First-principles data

DFT-LDA run on PdAl12 in Cmmm, compare: mixture finished: computed band gap in LDA = 0.00 eV
VASP (mBJ) run on 1 µm AlGa3As2P2 film with a doping density of 1 × 10^15 cm^-3 finished: breakdown voltage = 51.5 V, electrons' ionisation threshold = 3.23 eV, electrons' drift velocity at breakdown = 0.559 10⁷ cm/s, field at which holes ionise 10⁴ times per cm = 0.532 MV/cm
r2SCAN meta-GGA run on Zr-Pt-Ga compound ZrPtGa in P-62m finished: net moment = 0.00 μB/atom
HSE06 hybrid DFT run on zinc beryllium sulfide ZnBeS2 in R3m finished: computed band gap = 3.86 eV
DFT (PBE) run on strontium osmium silicide SrOsSi in P4/nmm finished: volume = 24.6 Å³/atom
r2SCAN meta-GGA run on Ca(HF)(AsF6)2 in P2_1/c finished: volume = 13.6 Å³/atom; vs experiment: volume 13.47 Å³/atom (diffraction)
Our DFT code (r2SCAN) run on crystal of GaSe grown at anion share 1 and a temperature of 800 °C, with cadmium doping of 10^17 per cm³ finished: log10 of the holes per cm³ = 16.74, log10 of the compensating charge per cm³ = 13.21, log10 of the solubility per cm³ = 17.68, supersaturation = -0.210 eV
r2SCAN+rVV10 run on LiTcO2F4 in P-421m finished: energy of formation = -2.27 eV/atom
r2SCAN+rVV10 run on scheelite-type CaMoO4 in I4_1/a finished: net moment = 0.00 μB/atom
HSE06 hybrid DFT run on KBiF4 in P4/mmm finished: computed band gap = 4.96 eV
r2SCAN+rVV10 run on Zr-Re-Rh compound Zr2ReRh in Fm-3m, (331) slab finished: work function = 3.99 eV
r2SCAN meta-GGA run on LaCu2 in P6/mmm finished: energy of formation = -0.20 eV/atom
r2SCAN meta-GGA run on Re-Ga compound ReGa4 in Im-3m, spin polarization neglected finished: volume = 19.0 Å³/atom
r2SCAN+rVV10 run on YWTc2 in Fm-3m finished: net moment = 0.00 μB/atom
Our DFT code (PBEsol) run on SiC: 4H-SiC with 3 C added, in charge state +1, structure 34c78d finished: energy from the start = -4.57 eV
r2SCAN meta-GGA run on Mg-Pt-In compound MgPt2In in Fm-3m finished: density = 13.19 g/cm³, energy above competing phases = 49 meV/atom, cohesive energy = 4.59 eV/atom, states at Fermi level = 0.36 per eV per atom
r2SCAN meta-GGA run on Ba2SiSe4 in P21/m finished: density = 4.76 g/cm³, energy above competing phases = -81 meV/atom, cohesive energy = 4.40 eV/atom; vs experiment: density 4.9 g/cm³ (monoclinic, calculated from X-ray cell)
r2SCAN+rVV10 run on perovskite CsCaCl3 finished: hole self-trapping energy = 0.97 eV, depth of the self-trapped hole's level = 2.84 eV, hole hopping barrier = 0.25 eV
r2SCAN+rVV10 run on zirconium niobium thallium carbide Zr2Nb2Tl2C3 in P-3m1, (0001) slab finished: work function = 4.41 eV
r2SCAN meta-GGA run on hafnium silicide HfSi2 in Cmmm finished: energy of formation = -0.46 eV/atom
r2SCAN meta-GGA run on radium scandium oxide Ra3Sc2O6 in Pc finished: density = 7.01 g/cm³, energy above competing phases = 32 meV/atom, cohesive energy = 5.85 eV/atom
r2SCAN meta-GGA run on LaNiP in I41md finished: volume = 19.1 Å³/atom
PET-MAD run on Pr-Mg-Ni compound Pr2MgNi2 in P4/mbm, (201) slab finished: adsorption energy of whole N2 by a learned potential, which relaxed the structures = -1.30 eV
PBE surface energies in the Wulff construction run on AuMg (B2) at magnesium richness 0.3 finished: share of the leading facets = 89.6 %
r2SCAN+rVV10 run on (10-13)-oriented CdI2-type MgI2 surface finished: surface energy = 0.22 J/m2
r2SCAN meta-GGA run on Hf-Zr compound HfZr2 in Cm finished: volume = 22.7 Å³/atom
r2SCAN meta-GGA run on tetragonal LiBO2 finished: hole self-trapping energy = 0.90 eV, depth of the self-trapped hole's level = 2.57 eV
r2SCAN meta-GGA run on lead tin telluride Pb5Sn4Te10 in R-3m finished: volume = 33.8 Å³/atom
PySCF (B3LYP, small basis) run on HF with O=C(O)C(Cl)Cl as an additive (temperature 235 °C, pressure 15000 Pa) (remark: the pressure is the additive's, beside 1,000 Pa of HF) finished: helper's saddle energy on nitride = -0.35 eV, helper's share of the nitride's rate = 0.57, helper's saddle energy on oxide = 0.06 eV, log10 of the nitride's etch rate in nm/min = -2.00, log10 of the selectivity for nitride = 2.26
r2SCAN+rVV10 run on barium indium gallium oxide BaInGaO4 in Pnma finished: density = 7.09 g/cm³, energy above competing phases = 126 meV/atom, cohesive energy = 5.01 eV/atom
RPBE run on Lu-Co-Sn compound LuCoSn in Pnma, (101) slab (remark: on (101), nearest to Co) finished: barrier to splitting gaseous N2 in RPBE = 0.72 eV, barrier to splitting adsorbed N2 in RPBE = 1.74 eV, transition-state energy for splitting N2 in RPBE = 0.72 eV, energy of N2's fragments side by side in RPBE = -0.38 eV
r2SCAN meta-GGA run on Fe2AlSi3 in P4/nmm finished: net moment = 0.00 μB/atom